Simulation summary

AlSb(110) surface, 6.5 Å slab
functional: TPSS
work function: 4.97 eV
measured: work function 4.86 eV (single crystal, (110) face, p-type, cleaved facet)

Bi2Te2S, atomically thin sheet
functional: GGA-PBE
ionization energy: 5.70 eV

L12 LaTl3
functional: GGA-PBE
remark: doubtful
density of states within about 0.4 eV of the Fermi level: 0.473 states/eV per atom

InGaO3(0001) surface in R-3, 4.8 Å slab
functional: GGA-PBE
ionization energy: 5.29 eV

AgNO2 in Imm2, atomically thin sheet, 1 layer thick
functional: PBE0@PBE
ionization energy: 7.71 eV

BN, substitutional Si impurity at the B site in a sheet, 25% Si substitution
functional: r2SCAN meta-GGA
remark: doubtful
electron affinity: 3.26 eV

MgSiN2(11-20) surface in P3m1, 7.8 Å slab
functional: PBE0@PBE
electron affinity: 2.40 eV

W2S3Se in P3m1, neutral antisite Se on the S sublattice (site 2 of 3), cell size N_atoms = 24
functional: PBE+D3(BJ)
mean outward shift of the defect site's first shell of neighbours: 0.024 Å
largest shift of a host atom: 0.025 Å

CaCo2As2, (101)-oriented slab, thickness t ≈ 7 Å (ordered-cell indices), Si substitution at the outermost As sites
functional: GGA-PBEsol
work function: 4.56 eV

AlInGa4Se6, atomically thin sheet
functional: PBE+D3
remark: doubtful
electron affinity: 4.02 eV

CuTlSe2 in I-42d, (110) surface, 4.1 Å film
functional: WC
electron affinity: 4.72 eV

InGaSSe in P3m1, atomically thin sheet, 3 monolayers
functional: PET-OMat-S+D3(BJ) (machine-learned potential)
cleavage energy: 0.30 J/m²

Hf2Zr2S5Se3 in Cm, atomically thin sheet, 1 layer thick
functional: DFT-LDA
hole mass (harmonic mean over directions): 0.171 m_e

Zn5Se2Te3(11-20) surface in R3m, 8.5 Å slab
functional: WC
remark: doubtful: it includes the strain energy of another functional's geometry
surface energy: 0.36 J/m²

IrPt3Ge2Si2 in Pm
functional: r2SCAN meta-GGA
remark: doubtful: it includes the strain energy of another functional's geometry
formation energy: -0.60 eV per atom

InGa2N3 in P3m1, substitutional Pb impurity at the In site (site 1 of 2), 1/6 substitution
functional: HSE03
theoretical widest gap near the Fermi level: 0.923 eV
theoretical gap between filled and empty levels: 0.000 eV

AgPb4 in Ccce
functional: PBE+D3(BJ)
volume: 29.0 Å³ per atom

Al2GaB3P6 in Cm
functional: r2SCAN meta-GGA
remark: doubtful: it includes the strain energy of another functional's geometry
energy of mixing from GaBP2 and AlBP2 in the R3m structure: -0.057 meV/atom

Al3N2P in Imm2, neutral P vacancy, cell size N_atoms = 30
functional: GGA-PBE
largest spin moment on one atom: 0.040 μB

W2ZrMoTe8 in Pm
functional: DFT-LDA
density of states within about 0.4 eV of the Fermi level: 0.423 states/eV per atom

CoTe2 in Pnnm, (010) surface, 12.4 Å film
functional: PET-MAD-S 1.6 (machine-learned potential)
surface energy: 0.37 J/m²

rocksalt TlBr, neutral Tl self-interstitial, cell size N_atoms = 32
functional: r2SCAN meta-GGA
remark: doubtful
net spin moment of the cell: 0.248 μB
largest spin moment on one atom: 0.025 μB

HfTiSi4(110) surface in F222, 6.3 Å slab
functional: GGA-PBEsol
work function: 4.07 eV

BiSbSeTe2 in Cm, neutral Sb vacancy (next to 3 Se and 3 Te), cell size N_atoms = 30
functional: DFT-LDA
remark: doubtful
net spin moment of the cell: 0.415 μB
largest spin moment on one atom: 0.050 μB

rocksalt SnTe(001) surface in Fm-3m, 12.8 Å slab
functional: SevenNet-l3i5 (machine-learned potential)
surface energy: 0.14 J/m²

GeAsSe in Pnna
functional: PBE+D3(BJ)
volume: 24.9 Å³ per atom
measured: volume 24.94 Å³/atom (diffraction)

Co2GeSi in P21, (100) surface, 13.5 Å film
functional: GGA-PBE
theoretical band gap: 0.00 eV

ThGeSe in I4/mmm, substitutional Ga impurity at the Ge site, 1/10 substitution
functional: PET-MAD-S 1.6 (machine-learned potential)
substitution energy: 0.52 eV

Ti(110) surface in Fm-3m, 8.6 Å slab
functional: rev-vdW-DF2
remark: doubtful: it includes the strain energy of another functional's geometry
surface energy: 2.06 J/m²
measured: Ti (P63/mmc): mean surface energy 1.7 J/m²

HfTaN2 in P-6m2, neutral H at an interstitial site, cell size N_atoms = 36
functional: GGA-PBE
density of states within about 0.4 eV of the Fermi level: 0.312 states/eV per atom

TaMoS3Se in P3m1, neutral S vacancy (site 2 of 3), 24-atom cell
functional: PBE+D3(BJ)
mean outward shift of the defect site's first shell of neighbours: -0.020 Å
largest shift of a host atom: 0.047 Å

K2Pb2PSb in P3m1, (11-20) surface, 8.9 Å film
functional: HSE06@PBE
theoretical smallest direct gap: 0.742 eV